| crystal | symmetry | system | experiment | method | remark | volume [Å³ per atom] |
|---|---|---|---|---|---|---|
| Ga2 In2 Se1 Te3 | Fmm2 | under biaxial strain of -0.75% in the (001) plane | - | DFT (PBE) | - | 30.3 |
| Fe5 Mn3 Pt2 | R-3m | - | - | PET-OMat-S (machine-learned potential) | - | 12.2 |
| O8 Ti1 V1 W2 | Immm | under biaxial strain of +1.2% in the (001) plane | - | PET-OMat-S (machine-learned potential) | not the ground state; doubtful: it relaxed to a cell whose proportions differ from the given one's by over 8% | 11.7 |
| Ba3 In2 O3 S3 | Imm2 | - | - | DFT (PBEsol) | - | 22.9 |
| Bi1 La1 Rb1 | I4/mmm | - | - | MACE-MPA-0 (machine-learned potential) | - | 42.9 |
| N2 Nb1 Ta1 | C2/m | -0.8% uniaxial strain parallel to [100] | - | DFT (r2SCAN) | - | 10.8 |
| TaPt3 | Pmmn | -2% biaxial strain in the (001) plane | unstrained TaPt3 (Pmmn): volume 15.39 Å³/atom (diffraction) | PET-OMat-S (machine-learned potential) | - | 15.5 |
| Cu2 Ni6 Pd1 Sn3 | P-3m1 | at 3 GPa | - | PET-MAD-S 1.6 (machine-learned potential) | - | 13.0 |